* YAu3O6 (space group Pmmn): r²SCAN+rVV10 formation energy -1.2 eV/atom
* orthorhombic Sr2Ru2O7 (space group Ima2, #46): r2SCAN formation energy -1.9 eV/atom
* orthorhombic Th5Be3Si3 (space group Amm2, #38): r2SCAN formation energy -0.5 eV/atom
* BaMoAgP3 (space group P-1): r2SCAN formation energy -0.6 eV/atom
* rhombohedral CsGeBr3: r²SCAN+rVV10 formation energy -1.2 eV/atom
* Ru3O4 (space group P21/c): r2SCAN formation energy -0.9 eV/atom
* trigonal Y2TiAl (space group P3, #143): r2SCAN formation energy -0.1 eV/atom
* hexagonal Mn2Te2Se (space group P6_3/mmc, #194): r²SCAN+rVV10 formation energy -0.5 eV/atom
* triclinic PtSnO3(CO3) (space group P1, #1): r²SCAN+rVV10 formation energy -1.1 eV/atom
* rhombohedral Zn3N2 (space group R-3m, #166): r2SCAN formation energy 0.1 eV/atom [experiment: Zn3N2 (Ia-3): formation enthalpy = -43.5 kJ/mol (by oxide melt drop solution calorimetry)]
* monoclinic La2CuSiN4 (space group C2/m, #12): r2SCAN formation energy -1.1 eV/atom
* orthorhombic Ca3LaAlAs4 (space group Pcca, #54): r2SCAN formation energy -1.4 eV/atom
* hexagonal InGe3N3 (space group P6_3mc, #186): r2SCAN formation energy 0.1 eV/atom
* Cs40Na10CrAg9Bi20 (space group P-1): r2SCAN formation energy -0.5 eV/atom
* trigonal NiHfS3 (space group P-31c, #163): r²SCAN+rVV10 formation energy -1.2 eV/atom
* triclinic CsK4GeO3(NH)(NH2) (space group P1, #1): r2SCAN formation energy -1.0 eV/atom